DFT results

Task: estimate the r2SCAN+rVV10 result for ordered Zr₀.₅Ti₀.₅Si₂B₄H₁₆F₈ (space group C222, orthorhombic).
Answer: average volume per atom 10.8 Å³/atom

Task: estimate the DFT-r2SCAN result for Ta₃W₅Pt (space group P4/nmm, tetragonal).
Answer: average volume per atom 16.5 Å³/atom

Q: What does r2SCAN+rVV10 give for FrAsS₃ (space group Immm, orthorhombic)?
A: The average volume per atom is 31.8 Å³/atom.

Q: What does r2SCAN+rVV10 give for K₂Sc₆Te₉ (space group P3̄1m, trigonal)?
A: The average volume per atom is 31.0 Å³/atom.

Q: What does DFT-r2SCAN give for Sr2Cd(PO4)2 (space group R3)?
A: The average volume per atom is 12.3 Å³/atom.

Task: estimate the r2SCAN+rVV10 result for NiTiF₈ (space group C2, monoclinic).
Answer: average volume per atom 11.3 Å³/atom

Q: What does r2SCAN+rVV10 give for Na₃In₂AlTe₆ (space group I4̄2d, tetragonal)?
A: The average volume per atom is 35.8 Å³/atom.

Q: What does DFT-r2SCAN give for coesite (SiO2) (space group C2/c)?
A: The average volume per atom is 11.5 Å³/atom.
As measured, it has a volume of 11.45 Å³/atom (diffraction).

Q: What does DFT-r2SCAN give for Y₂HfN₃ (space group Immm, orthorhombic)?
A: The average volume per atom is 13.4 Å³/atom.

Task: estimate the r2SCANh result for Ca₇Zn₈NiO₁₆ (space group Pmn2₁, orthorhombic) (non-spin-polarized).
Answer: average volume per atom 11.7 Å³/atom

Q: What does DFT-r2SCAN give for Sr₇CuPd₈F₄₈ (space group P1̄, triclinic)?
A: The average volume per atom is 14.8 Å³/atom.

Task: estimate the DFT-r2SCAN result for Fe₃Sn₄ (space group C2/m, monoclinic).
Answer: average volume per atom 19.1 Å³/atom

Task: estimate the r2SCAN+U result for K₃MoO₅ (space group P4/nmm, tetragonal).
Answer: average volume per atom 20.3 Å³/atom

Q: What does DFT-r2SCAN give for Hg₃Nb₁₃N₁₂ (space group P6̄m2, hexagonal)?
A: The average volume per atom is 12.4 Å³/atom.

Q: What does r2SCAN+rVV10 give for Na₂ZrSn₂O₇ (space group P1̄, triclinic)?
A: The average volume per atom is 14.0 Å³/atom.

Q: What does DFT-r2SCAN give for Mn2SbAs (space group P-6m2)?
A: The average volume per atom is 19.6 Å³/atom.

Task: estimate the DFT-r2SCAN result for Sc₂Ti₆TaN₉ (space group P3̄1m, trigonal).
Answer: average volume per atom 9.9 Å³/atom

Task: estimate the DFT-r2SCAN result for Cs₄B₅C₂₅ (space group Amm2, orthorhombic).
Answer: average volume per atom 14.9 Å³/atom

Q: What does DFT-r2SCAN give for TaReO₆ (space group P1, triclinic)?
A: The average volume per atom is 13.6 Å³/atom.

Q: What does DFT-r2SCAN give for Tm₆Ni₃Zn₂ (space group I4/mmm, tetragonal)?
A: The average volume per atom is 20.2 Å³/atom.

Task: estimate the r2SCAN+rVV10 result for MnRhBi₃ (space group Cmmm, orthorhombic).
Answer: average volume per atom 25.0 Å³/atom

Q: What does DFT-r2SCAN give for Sc₂Ga₅Te₂ (space group I4/mmm, tetragonal)?
A: The average volume per atom is 21.2 Å³/atom.

Task: estimate the r2SCAN+U result for Ca₄NdV₃O₁₃ (space group P3̄, trigonal).
Answer: average volume per atom 13.9 Å³/atom

Q: What does r2SCAN+rVV10 give for Ni₅CuZnGa₂As (space group R3m, rhombohedral)?
A: The average volume per atom is 11.6 Å³/atom.